WReSe4 in P2_1/m, no. 11, at 2 GPa by optB88-vdW => volume 21 Å³ per atom
TiCo2 in P6_3/mmc, no. 194 by EAM (force field) => volume 13 Å³ per atom; vs experiment: TiCo2 (Fd-3m): volume = 12.55 Å³/atom (diffraction)
FeCo2MnNi4 in P-4m2, no. 115 by GGA-PBEsol => volume 11 Å³ per atom
Rb6TlAlO6 in Cm, no. 8 by SevenNet-l3i5 (machine-learned potential) => volume 22 Å³ per atom
SrPbAsI in Pmm2, no. 25 by GGA-PBE => volume 48 Å³ per atom
Sc3CoC4 in Immm by GGA-PBE => volume 11 Å³ per atom; vs experiment: volume = 11.11 Å³/atom (293 K, diffraction)
Sr2ZrMnO6 in P4/mmm, no. 123 by GGA-PBE (remark: not the ground state) => volume 13 Å³ per atom
Sn3Si in R3m by TPSS => volume 32 Å³ per atom
La3ReO8 in Cmcm, +0.5% uniaxial strain along [100] by GGA-PBEsol => volume 14 Å³ per atom; vs experiment: unstrained La3ReO8 (P21/m): volume = 13.90 Å³/atom (diffraction)
gamma-copper monobromide by GGA-PBE => volume 23 Å³ per atom; vs experiment: volume = 23.09 Å³/atom (diffraction)
AuBS2 in Pmc2_1, no. 26 by rev-vdW-DF2 => volume 20 Å³ per atom
LaB2C2 in P4/mbm, no. 127 by PET-OMat-S (machine-learned potential) => volume 12 Å³ per atom; vs experiment: volume = 11.55 Å³/atom (diffraction)
NaAlGe in F-43m, no. 216 by DFT-LDA => volume 20 Å³ per atom; vs experiment: NaAlGe (P4/nmm): volume = 21.46 Å³/atom (diffraction)
CoCu2Sn in P4mm by GGA-PBEsol => volume 13 Å³ per atom
BiSb3Se3Te3 in R3m, -2.25% biaxial strain in the (001) plane by rev-vdW-DF2 => volume 30 Å³ per atom
CoNi2Cu2 in R-3m, no. 166 by PET-OMat-S (machine-learned potential) => volume 11 Å³ per atom
Mg2CaHgTe4 in R3m, no. 160 by SevenNet-l3i5 (machine-learned potential) => volume 29 Å³ per atom
Al2TaRu3 in P4/mmm, no. 123 by GGA-PBE => volume 14 Å³ per atom
MnCr2TiO6 in R3, no. 146 by PET-OMat-S (machine-learned potential) => volume 11 Å³ per atom
AuCuGe2 in P-3m1, +2% biaxial strain in the (10-10) plane by PET-MAD-S 1.6 (machine-learned potential) => volume 18 Å³ per atom
ordered Cd0.25Zn0.75O in Cm, no. 8, P1 order with 46% unlike pairs by SevenNet-0+D3(BJ) (machine-learned potential) => volume 13 Å³ per atom
suredaite (PbSnS3) by PET-OMat-S (machine-learned potential) => volume 25 Å³ per atom
Si4CGe3 in Pm by GGA-PBE => volume 19 Å³ per atom
GaAl2N3 in P3m1, -0.75% biaxial strain in the (10-10) plane by GGA-PBEsol => volume 11 Å³ per atom